Calculated properties

Compound	Space group	System	Method	Result	experiment
AlCo₂B₂	C2/m	-	r2SCAN meta-GGA	ρ_calc 6.35 g/cm3; decomposition energy (negative if stable) 55 meV/atom; cohesive energy per atom 5.36 eV/atom; density of states at the Fermi level 0.25 per eV per atom	-
Ni₂TaSbTe₂	P2₁/m	-	r²SCAN+rVV10	volume per atom 22.3 Å^3/atom	-
Ni₂AcB₂	I4/mmm	-	DFT (PBEsol)	heat of formation -0.32 eV/atom	-
Ba4As2Se	Pbam	-	HSE06 hybrid DFT	calculated band-gap energy 0.69 eV	-
K2W2O7	Cmce	-	HSE06 hybrid DFT	calculated band-gap energy 5.46 eV	-
AgSbO₃	R-3c	-	HSE06 hybrid DFT	volume per atom 11.8 Å^3/atom	AgSbO3 (Fd-3m): volume = 13.44 Å³/atom (298 K, diffraction)
Sc6Al4B9	P-3m1	-	r2SCAN meta-GGA	bulk modulus B 142 GPa	-
Al₄Gd₂CaSiO₁₂	I4₁/acd	(100) surface	r2SCAN meta-GGA	surface energy γ 1.66 J/m2	-
CdHgAgTe₃	C2/m	(11-8) surface	r2SCAN meta-GGA	vacuum work function 5.19 eV	-
Cd5Sn3Ge2N10	Pna21	-	r2SCAN meta-GGA	volume per atom 14.6 Å^3/atom	-
Sn₇Al₁₆ZnO₃₂	Pm	-	r²SCANh	heat of formation -2.69 eV/atom	-
AlPtTi	Pnma	-	r2SCAN meta-GGA	volume per atom 16.0 Å^3/atom	-
Zr2TiO6	P42/mnm	-	r2SCAN meta-GGA	bulk modulus B 220 GPa	-
AlCuI₄	I-4	H interstitial defect	the study of a defect (r²SCAN, against HSE06's band edges)	E_f(defect) at EF = (EV + EC)/2 for the most favorable chemical potentials 2.03 eV	-
GeSeS	I2₁2₁2₁	-	r²SCAN+rVV10	heat of formation -0.35 eV/atom	-
spinel Rh₂MgO₄	-	spin-restricted	r2SCAN meta-GGA	shear modulus 57.6 GPa; Young's modulus (Y) 157 GPa	-
Sc2ZrTlP2S2	P63/mmc	(0001) surface	r2SCAN meta-GGA	surface energy γ 0.18 J/m2	-
AlYN₂	I-42d	-	r2SCAN meta-GGA	volume per atom 12.8 Å^3/atom	-
V₄Si₄SbAs₃	P4mm	-	revTPSS	ρ_calc 6.29 g/cm3; density of states at the Fermi level 0.19 per eV per atom	-
TiSe₃	P2₁/m	-	rev-vdW-DF2	total magnetic moment per atom 0.00 μ_B/atom	-
Zr₆SiBr₁₂	R-3	(11-20) surface	r²SCAN+rVV10	surface energy γ 0.29 J/m2	-
Ba2LaC10O3	P21/c	-	r2SCAN meta-GGA	ρ_calc 4.22 g/cm3; decomposition energy (negative if stable) 5 meV/atom; cohesive energy per atom 6.91 eV/atom; density of states at the Fermi level 0.17 per eV per atom	-
KCuS	Pnma	-	r2SCAN meta-GGA	ρ_calc 2.54 g/cm3; decomposition energy (negative if stable) -7 meV/atom; cohesive energy per atom 3.43 eV/atom	-
RuTeS	P2₁/c	-	HSE06 hybrid DFT	calculated minimum direct band gap 1.94 eV	-
TeO3	Fd-3m	-	r²SCAN+rVV10	ρ_calc 4.69 g/cm3; decomposition energy (negative if stable) 62 meV/atom; cohesive energy per atom 3.71 eV/atom	TeO3 (α): density = 5.08 g/cm³
Cu₂CaO₄	I4₁/a	-	r²SCAN+U	shear modulus 59 GPa; Young's modulus (Y) 153 GPa	-
CaSb	P-62m	-	r2SCAN meta-GGA	total magnetic moment per atom 0.00 μ_B/atom	-
Ta₁₂C₁₁As₂	P-3m1	-	r2SCAN meta-GGA	volume per atom 12.6 Å^3/atom	-
CsRbKSnBS5	P-1	-	r²SCAN+rVV10	volume per atom 28.8 Å^3/atom	-
ScZr5N8	C2/m	-	r2SCAN meta-GGA	shear modulus 102 GPa; Young's modulus (Y) 257 GPa	-
Ba₄SiN₄	P-43n	(110) surface	r²SCAN+rVV10	surface energy γ 1.12 J/m2	-
Zr₃₂O₉N₂₇	R-3m	-	r2SCAN meta-GGA	ρ_calc 6.89 g/cm3; cohesive energy per atom 7.18 eV/atom; density of states at the Fermi level 0.158 per eV per atom	-